Computed values

According to SevenNet-l3i5+D3(BJ) (machine-learned potential), ordered Si2.75Ge0.25N4 (P1) (+2% uniaxial strain along [001], other dimensions held) has a strain energy of 5.079 meV/atom and a uniaxial tensile stress (negative in compression) of 7.574 GPa.

According to SevenNet-l3i5 (machine-learned potential), YNaOS (P3m1) (on the lattice of YAgOS) has a minimum optical phonon frequency ω_min at the Γ point (imaginary modes negative) of -212.9 1/cm.

According to DFT (PBE), HgBe3S3Se (P3m1) has a C33 of 181.8 GPa, a C44 of 22.81 GPa, a ν_VRH of 0.298, a longitudinal wave velocity of the polycrystalline aggregate of 4.995 km/s, a transverse sound velocity vt of the polycrystalline aggregate of 2.681 km/s and a ΘD (elastic) of 341.9 K.

In the lab, GeBi2Te4 (R-3m) shows a formation enthalpy of -114 kJ/mol, or -0.169 eV/atom. According to DFT (PBEsol), GeBi2Te4 (I-4m2) (remark: doubtful: it includes the strain energy of another functional's geometry) has a ΔHf of 0.0 eV atom⁻¹.

According to DFT (PBEsol), K2SeBr6 (Fm-3m) (remark: doubtful) has a hole conductivity effective mass (directional harmonic mean) of 0.959 m₀.

At the DFT (PBEsol) level, ordered Mg0.5Zn0.5O (Cm) (at 3 GPa) shows a minimum optical phonon frequency ω_min at the Γ point (imaginary modes negative) of 104.3 1/cm.

According to HSE06@PBE, CdZn2Te3 (P3m1) (+2% uniaxial strain along [1-100]) has a theoretical bandgap energy of 1.4 eV.

At the MACE-MPA-0 (machine-learned potential) level, InB5P2Sb4 (P3m1) shows a bulk modulus K of 110 GPa.

Experimentally, PbTe (Fm-3m) has a bulk modulus of 41.1 GPa (NaCl type, single crystal, 298 K, ultrasonic). At the SevenNet-0 (machine-learned potential) level, altaite (PbTe) shows a bulk modulus K of 38 GPa.

At the PBE+U level, NiVF5 (C2/c) shows a largest on-site spin moment of 1.920 Bohr magnetons.

At the r2SCAN meta-GGA level, anti-CdCl2-type Cs2O (at 6 GPa) shows a hole conductivity effective mass (directional harmonic mean) of 1.199 m₀.

According to PET-OMat-S (machine-learned potential), Th2Ag intermetallic (I4/mcm) has a ΔHf of -0.1 eV atom⁻¹.

According to DFT-LDA, Sn3Si5 (Cm) (-1.2% uniaxial strain along [100]) has a cell length a of 26.54 Å, a lattice constant b of 4.064 Å, a length of lattice vector c of 7.202 Å, a ρ of 4.263 g cm⁻³, a mean nearest-neighbor separation of 2.448 Å and a shortest bond length from Sn to its first coordination sphere of 2.519 Å.

In the lab, KNbO3 (orthorhombic perovskite, Amm2) shows a formation enthalpy of -1336 kJ/mol (powder, 298 K, oxide melt solution calorimetry with thermochemical cycle). At the MACE-MPA-0 (machine-learned potential) level, rhombohedral KNbO3 (R3m) (started as R3c) shows a ΔHf of -2.6 eV atom⁻¹.

According to DFT (PBE), ordered ZrS0.25Se1.75 (C2) has a ΔHf of -1.1 eV atom⁻¹.

At the DFT (PBEsol) level, Hf2ZrGe2O10 (R3m) shows a ΔHf of -2.6 eV atom⁻¹.